First-principles data

PBE+D3(BJ)-ATM gives zinc-blende gallium nitride in F-43m, no. 216 ((001) plane strained biaxially by +1.2%) a static dielectric constant κ of 11. Experimentally, unstrained GaN (zincblende, F-43m) has a static permittivity of 9.3.

HSE06@PBE predicts that ordered Mg0.5Zn0.5Cl2 in P2/m, no. 10 has a calculated electronic band gap of 5.8 eV.

DFT-PBEsol gives HfGeO4 in P2/c (remark: doubtful) a conduction-band effective mass of 0.55 m_e.

SCAN gives ordered Sn0.5Si0.5O2 in Cmmm, no. 65 ((001) plane strained biaxially by +2%) a harmonic average of the effective mass of holes over crystal directions of 1.438 m_e.

DFT-r2SCAN gives ordered W0.5Mo0.5O3 in Imma, no. 74 (ε_biax = +3% in the (001) plane, all other strains zero) (remark: doubtful) a strain energy Es of 37.26 meV per atom.

DFT-PBEsol predicts that rock-salt chromium nitride in Fm-3m, no. 225 (remark: not the ground state) has a total magnetic moment per atom of 0.9 μ_B/atom.

vdW-DF-cx predicts that HfMoTi2O8 in Pmmm, no. 47 has a maximum atom-resolved spin moment of 1.412 μ_B.

r²SCAN+D3(BJ) predicts that rock-salt potassium iodide has a calculated smallest valence-to-conduction band gap at the same k-point of 4.681 eV. When it is measured, the band gap is 6.0 eV (rocksalt).

SCAN gives a two-dimensional (2D) nanosheet of gallium(III) sulfide an IP of 6.9 eV.

DFT-r2SCAN predicts that GaAl2N3 in Cm, no. 8 (ordered Cm structure with 44% unlike-atom pairs) has a calculated electronic band gap of 3.9 eV. In experiments on GaAl2N3 (alloy, P63mc), the band gap is 4.87 eV (film, optical transmittance and reflectance).

PET-MAD-S 1.6 (machine-learned potential) predicts that Sr2TiNbO6 in P4/mmm (+1.6% biaxial strain in the (100) plane) has an atomic volume of 13 Å³/atom.

DFT-PBE predicts that Al2NP in P3m1, no. 156 has an isotropic shear modulus μ (Hill approximation) of 56.12 GPa, an E_Hill of 144.1 GPa, a stiffness matrix element C11 of 177.9 GPa, a stiffness matrix element C12 of 77.36 GPa, a stiffness matrix element C13 of 62.47 GPa and a stiffness matrix element C33 of 245.8 GPa.

mBJ predicts that CdZn2O3 in I-4m2, no. 119 ((001) plane strained biaxially by +1.5%) has a calculated smallest valence-to-conduction band gap at the same k-point of 1.854 eV.

DFT-PBEsol gives alpha-bismuth ferrite a calculated electronic band gap of 1.0 eV.

DFT-r2SCAN predicts that C15 TaV2 in Fd-3m has an average DOS within approximately ±0.2 eV of the Fermi level of 1.306 states/eV per atom.

revTPSS gives a two-dimensional (2D) nanosheet of HfMoS4 (biaxially strained in plane by +0.75%) a workfunction of 6.2 eV.